Compound; Symmetry; System; Functional; Calculated Eg (direct) [eV]; measured
rhombohedral NaNbO₃; R3c; (11-20) slab, t_film = 11.0 Å; DFT-LDA; 2.437; bulk NaNbO3 (Pbcm): smallest direct gap 4.45 eV (295 K, spectroscopic ellipsometry)
In₂WO₆; P4₂/mnm; (001) slab, t_film = 14.5 Å; hybrid DFT (HSE06); 2.655; -
Mg₂SnSiN₄; I-4; (100) slab, t_film = 11.8 Å; DFT (PBEsol); 0.225; -
Sb₄S₃Se₃; Pm; two-dimensional structure, N = 2 layers; DFT-LDA; 0.988; Sb4S3Se3 (alloy, Pnma): band gap 1.33 eV (nanostructure, optical absorption)
Ge₃Si; C2/m; -; HSE06@PBE; 1.085; -
matlockite-type SrFBr; P4/nmm; (100) surface, 6.3 Å film; HSE06@PBE; 4.924; -
wurtzite CdTe; -; -; HSE06@PBE; 1.505; CdTe (P63mc): band gap 1.47 eV (film, UV-Vis absorption)
KCaCO₃F; P-6m2; (11-20) slab, t_film = 10.3 Å; DFT-LDA; 4.098; -
SiGe; P3m1; (11-20) slab, slab thickness 7.9 Å, H-passivated; RPBE; 1.391; -
LiI; Fm-3m; (001) surface, 14.8 Å film; HSE06@PBE; 5.238; bulk LiI (rock salt, Fm-3m): band gap 6.1 eV (mostly low-temperature values)
Janus SnSSe; -; two-dimensional structure, N = 5 layers; HSEsol; 1.322; -
BN; F-43m; (110) slab, t_film = 7.7 Å; revTPSS; 3.172; BN (hexagonal (layered), P63/mmc): smallest direct gap 6.42 eV (film, 300 K, photocurrent excitation spectroscopy)
Ca₂SbBr; P-6m2; (11-20) slab, t_film = 7.9 Å; DFT (PBEsol); 1.331; -
TiPI; P3m1; -; hybrid DFT (HSE06); 1.412; -
LiCuClBr; P3m1; -; hybrid DFT (HSE06); 3.183; -
InBr3; C2/m; -; PBE+D3(BJ); 2.497; -
Cd₂SbPS₆; Cm; two-dimensional structure, N = 2 layers; HSEsol; 2.321; -
CaMoO₄; -; slab cut parallel to the (001) plane, thickness ≈ 8 Å; HSE06@PBE; 5.222; -
ZnSiN2; P3m1; (11-20) surface, 9.2 Å film; PBE0@PBE; 3.180; -
Sc₂O₃; C2/m; (100) slab, t_film = 22.6 Å; DFT (PBEsol); 3.775; bulk Sc2O3 (Ia-3): band gap 6.0 eV (approximate)
YLuSe2F2; R-3m; (11-20) surface, 4.0 Å film; hybrid DFT (HSE06); 3.858; -
orthorhombic NaTaO3; Pnma; -; DFT (PBEsol); 2.647; band gap 4.0 eV (perovskite, approximate)
Pb2SnSe2Te; Imm2; (100) surface, 4.4 Å film; hybrid DFT (HSE06); 1.669; -
Hf₃SiO₈; Cmmm; (100) slab, t_film = 9.9 Å; DFT (r2SCAN); 2.299; -
In₂GaAs₃; P3m1; (11-20) slab, t_film = 10.7 Å; HSEsol; 1.233; -
TeO3; R-3c; (11-20) surface, 10.1 Å film; PBE+D4; 0.161; -
AgTaO₃; R-3c; (11-20) slab, t_film = 8.2 Å; PBE0@PBE; 4.349; -
CdHg₂Zn₃Se₆; Cm; (010) slab, t_film = 6.3 Å; DFT (PBE); 1.289; -
In₄TeSe₂S; Pm; two-dimensional structure, layer count 1; PBE0@PBE; 2.823; -
Ba2YNbO6; Fm-3m; (110) surface, 9.0 Å film; HSE06@PBE; 3.850; bulk Ba2YNbO6 (Fm-3m): band gap 3.8 eV (powder, diffuse reflectance)
rock-salt MgSe; Fm-3m; (001) slab, t_film = 8.2 Å; HSE06@PBE; 3.214; bulk MgSe (zinc blende, F-43m): band gap 4.05 eV (300 K)
In2SeS; R3m; sheet, 4 layers; HSE06@PBE; 1.386; -